Simulation summary

Calculations on AgMnTe2 (R3m, rhombohedral) with SevenNet-l3i5 (machine-learned potential) (remark: not the ground state) yield a cell volume per atom of 27.6 A^3/atom. Calculations on r-TiAl2 (ε_biax = +1.5% in the (001) plane) with PBEsol yield a cell volume per atom of 15.9 A^3/atom. When unstrained TiAl2 (Cmmm) is measured, the volume is 16.09 Å³/atom (diffraction). Calculations on simple cubic BaBiO3 with LAK yield a cell volume per atom of 17.2 A^3/atom. As measured, BaBiO3 (C2/m) has a volume of 16.42 Å³/atom (diffraction). Calculations on Sr2CaMgCl8 (Immm, orthorhombic) with r2SCAN yield a cell volume per atom of 29.1 A^3/atom. Calculations on LaP2 (Fm-3m, cubic) with LDA yield a cell volume per atom of 24.6 A^3/atom. Experiment gives LaP2 (Cc) a volume of 22.77 Å³/atom (diffraction). With HSE06, we obtain for TaNbNi2Si2 (Pmn2_1, orthorhombic) (at 8 gigapascals) a cell volume per atom of 12.8 A^3/atom. With r²SCAN+D4, we obtain for C9H8BrNO2 (P-1, triclinic) (at 8 gigapascals) a cell volume per atom of 7.9 A^3/atom. In the lab, C9H8BrNO2 (P-1) at ambient pressure shows a volume of 11.08 Å³/atom (296 K, diffraction). With MACE-MPA-0 (machine-learned potential), we obtain for HfCo2Ni2Al3 (P-4m2) a cell volume per atom of 12.9 A^3/atom. With GAM, we obtain for In4B2P3As3 (P3m1) a cell volume per atom of 23.0 A^3/atom. With PET-OMat-S (machine-learned potential), we obtain for MoPtGe (Pnma) a cell volume per atom of 15.5 A^3/atom. Calculations on Y3Sc3Al2N8 (R3m, rhombohedral) with HSE06 yield a cell volume per atom of 11.7 A^3/atom. Calculations on alpha-AgSbS2 (C2/c, monoclinic) (ε_biax = +2.4% in the (100) plane) with r2SCAN yield a cell volume per atom of 24.8 A^3/atom. When unstrained AgSbS2 (C2/c) is measured, the volume is 23.17 Å³/atom (diffraction). Calculations on SnCd3STe3 (P3m1, trigonal) with N12 yield a cell volume per atom of 33.4 A^3/atom. Calculations on ordered Sn3Te0.5Se0.5 (Pmm2, orthorhombic) (ε_biax = +1.6% in the (010) plane) with PET-OMAD-S (machine-learned potential) yield a cell volume per atom of 28.6 A^3/atom. Calculations on Na2CdSiSeS3 (Cmm2, orthorhombic) with PET-OMat-S (machine-learned potential) yield a cell volume per atom of 22.4 A^3/atom. With MACE-MPA-0 (machine-learned potential), we obtain for V5Mo (P-3m1, trigonal) a cell volume per atom of 13.7 A^3/atom.